Calculated properties

tetragonal TiRh by r²SCANh → net magnetic moment μ 0.29 Bohr magnetons per atom
cubic Laves phase HfCo2 by rev-vdW-DF2 → net magnetic moment μ 0.20 Bohr magnetons per atom
SmCrO3 (Pnma) by rVV10 (remark: in its own antiferromagnetic order; 4f moments left out) → net magnetic moment μ 0.00 Bohr magnetons per atom
1T-NiTe2 (P-3m1) by vdW-DF-cx → net magnetic moment μ 0.00 Bohr magnetons per atom
hexagonal MnPtGa by LDA → net magnetic moment μ 1.06 Bohr magnetons per atom; vs expt.: saturation moment per atom = 0.8767 μB (Ni2In type, powder, 4 K, VSM magnetometry)
Cs2KMnF6 (Fm-3m, cubic) by AM05 → net magnetic moment μ 0.40 Bohr magnetons per atom
spinel LiTi2O4 by LAK → net magnetic moment μ 0.10 Bohr magnetons per atom
FeSiO3 (Pbca) by LAK (remark: in its own antiferromagnetic order) → net magnetic moment μ 0.00 Bohr magnetons per atom
CuFeS2 (I-42d) by r²SCANh (remark: in its own antiferromagnetic order) → net magnetic moment μ 0.00 Bohr magnetons per atom
cubic perovskite potassium nickel trifluoride by GGA-PBEsol (remark: in its own antiferromagnetic order) → net magnetic moment μ 0.00 Bohr magnetons per atom
AlB2-type vanadium diboride by LAK → net magnetic moment μ 0.00 Bohr magnetons per atom
iron(II) iodide (FeI2) (P-3m1, trigonal) by vdW-DF3-opt2 (remark: in its own antiferromagnetic order) → net magnetic moment μ 0.00 Bohr magnetons per atom
double perovskite Ba2YbTaO6 by BLYP → net magnetic moment μ 0.10 Bohr magnetons per atom
delafossite cuprous ferrite by r²SCAN+rVV10 (remark: in its own antiferromagnetic order) → net magnetic moment μ 0.00 Bohr magnetons per atom; vs expt.: saturation moment per atom = 1.25 μB (delafossite, rhombohedral, powder, in a saturating field, 8 K, pulsed-field magnetization)
CuSO4·5H2O (P-1) by B3LYP → net magnetic moment μ 0.05 Bohr magnetons per atom
ThRh3 (Pm-3m) by vdW-DF3-opt2 → net magnetic moment μ 0.00 Bohr magnetons per atom
red bronze KMo3O9 (C2/m) by r²SCAN+D3 → net magnetic moment μ 0.00 Bohr magnetons per atom
FePS3 (C2/m) by revTPSS (remark: it relaxed far from the starting structure; in its own antiferromagnetic order) → net magnetic moment μ 0.00 Bohr magnetons per atom
L12 CrPt3 (Pm-3m) by vdW-DF2 (remark: in its own antiferromagnetic order) → net magnetic moment μ 0.00 Bohr magnetons per atom; vs expt.: net moment = 0.63 μB/atom (from the magnetisation, on an annealed alloy)
C15 ZrCr2 (Fd-3m, cubic) by vdW-DF2 → net magnetic moment μ 0.00 Bohr magnetons per atom
inverse Heusler Fe2CoGa by vdW-DF-cx → net magnetic moment μ 1.26 Bohr magnetons per atom; vs expt.: Fe2CoGa (L2_1, Fm-3m): saturation moment per atom = 1.27 μB
Fe3Al (Fm-3m) by r²SCAN+D3 → net magnetic moment μ 1.83 Bohr magnetons per atom; vs expt.: saturation moment per atom = 1.3 μB
C15 YFe2 (Fd-3m) by LAK → net magnetic moment μ 1.25 Bohr magnetons per atom; vs expt.: net moment = 0.967 μB/atom (at 4.2 K)
C15 LuFe2 (Fd-3m, cubic) by rVV10 → net magnetic moment μ 0.96 Bohr magnetons per atom; vs expt.: net moment = 0.967 μB/atom
thortveitite-type Mn2P2O7 (C2/m) by HSE06+D3 (remark: D3 may have made this false; in its own antiferromagnetic order) → net magnetic moment μ 0.00 Bohr magnetons per atom
Heusler Co2FeGe by rVV10 → net magnetic moment μ 1.40 Bohr magnetons per atom; vs expt.: saturation moment per atom = 1.498 μB (polycrystal, saturation magnetization)
C15 NbCr2 by r²SCAN+D4 → net magnetic moment μ 0.00 Bohr magnetons per atom
thulium orthoferrite (TmFeO3) (Pnma, orthorhombic) by GGA-PBE (remark: in its own antiferromagnetic order; 4f moments left out) → net magnetic moment μ 0.00 Bohr magnetons per atom
CdCl2-type CoCl2 (R-3m) by r²SCAN+D3 (remark: D3 may have made this false; in its own antiferromagnetic order) → net magnetic moment μ 0.00 Bohr magnetons per atom
scheelite-type europium(II) tungstate by r²SCANh → net magnetic moment μ 1.17 Bohr magnetons per atom
BaCuB2O5 (C2) by PBE0 → net magnetic moment μ 0.11 Bohr magnetons per atom
half-Heusler titanium cobalt antimonide (F-43m, cubic) by revPBE → net magnetic moment μ 0.00 Bohr magnetons per atom